Simulation summary

## Mn3TeO6 in R-3
r2SCAN+U+rVV10 results
magnetic moment: 0.00 μB per atom

## Br₂Pt₆S₅ in Imm2, orthorhombic
HSE06+D3 results
magnetic moment: 0.00 μB per atom

## demicheleite-(Br) (bismuth sulfobromide)
r2SCAN+D3 results
magnetic moment: 0.00 μB per atom

## FeNiPt2 in P4/mmm
r²SCAN results
magnetic moment: 1.29 μB per atom

## CdClO₂Sb in Cmcm, orthorhombic
r²SCAN results
magnetic moment: 0.00 μB per atom

## Ba₂O₇Se₂ in P2₁/c, monoclinic
r2SCANh results
magnetic moment: 0.00 μB per atom

## Sc5Ga3 in I4/mcm
r²SCAN results
magnetic moment: 0.11 μB per atom

## CeGeHTi in P4/nmm, tetragonal
PBE results
magnetic moment: 0.01 μB per atom

## Na5Bi3O10 in C2/m
r²SCAN results
magnetic moment: 0.00 μB per atom

## Gd2IrIn8 in P4/mmm
r²SCAN results
magnetic moment: 0.00 μB per atom

## C₂Cl₂N₂ in R-3m, rhombohedral
r2SCAN+D4 results
magnetic moment: 0.00 μB per atom

## praseodymium metaborate in C2/c, monoclinic
r2SCAN+rVV10 results
remark: 4f moments left out
magnetic moment: 0.00 μB per atom

## Ag₂CrK₃Te₃ in P4/nmm, tetragonal
r²SCAN results
magnetic moment: 0.00 μB per atom

## HgLi₂Se₂ in P3m1, trigonal
r2SCAN+rVV10 results
magnetic moment: 0.00 μB per atom

## F₄SrTh in I4/mcm, tetragonal
r²SCAN results
magnetic moment: 0.00 μB per atom

## KCrSe2 in R-3m
PBE results
magnetic moment: 0.75 μB per atom
lab value: saturation moment per atom = 0.6825 μB (in a saturating field, 2 K, vibrating-sample magnetometry)